First-principles data

- silver rhodium fluoride (AgRhF₄) in Cmmm: SevenNet-l3i5+D3(BJ) (machine-learned potential) (remark: without LO-TO splitting) highest optical phonon frequency at Γ 500 1/cm
- Nb₄AuC₂S in P6̄m2: DFT-r2SCAN average volume per atom 14.4 A^3/atom
- SiBiTe3 in R-3: r2SCAN+D3(BJ)-ATM (remark: doubtful) static k value 24.7
- lithium hexahydridoplatinate(IV) (Li₂PtH₆) in Fm3̄m, +2.4% biaxial strain parallel to (001): DFT-HSE06 computed band-gap energy 3.89 eV
- MgAu₂Al intermetallic in P4/mmm: DFT-PBEsol elastic stiffness constant C13 106.0 GPa, elastic stiffness constant C33 130.8 GPa, elastic stiffness constant C44 51.93 GPa, ν (Hill average) 0.374, longitudinal sound speed in the polycrystalline material 3.758 km s⁻¹, polycrystalline shear wave velocity 1.685 km s⁻¹
- Ni₃Se₅O in R3: r2SCAN+rVV10 E_form -0.35 eV/atom
- nickel monoboride (NiB) in Cmcm: HISS lowest optical-branch frequency at the BZ center (negative for an imaginary mode) 205.4 1/cm
- rhombohedral BaTiO3 in R3m: DFT-PBEsol elastic stiffness constant C33 253.1 GPa, elastic stiffness constant C44 45.31 GPa, ν (Hill average) 0.292, longitudinal sound speed in the polycrystalline material 5.790 km s⁻¹, polycrystalline shear wave velocity 3.136 km s⁻¹, Debye temperature from elastic constants 446.7 K [measured: BaTiO3 (P4mm): Poisson's ratio 0.31 (polycrystal), longitudinal speed of sound 5.5 km/s (sample density 5.6 g/cm3), transverse speed of sound 3.16 km/s (ceramic, poled, 90° cut to poling axis)]
- Cu₂CaSiS₃Se in Cm: DFT-PBEsol lowest optical-branch frequency at the BZ center (negative for an imaginary mode) 50.70 1/cm, average high-frequency dielectric constant 7.373, direction-averaged n(0) 2.715
- kesterite copper zinc tin sulphide, +3.6% biaxial strain parallel to (001): DFT-HSE06 average volume per atom 20.8 A^3/atom [measured: unstrained Cu2ZnSnS4 (I-4): volume 20.02 Å³/atom (293 K, diffraction)]
- ordered Rb₀.₇₅K₀.₂₅I in Cmmm, -3% biaxial strain parallel to (001): DFT-r2SCAN average volume per atom 47.4 A^3/atom
- Ga2SSe2 in Imm2: mBJ harmonic average of the effective mass of holes over crystal directions 1.371 m0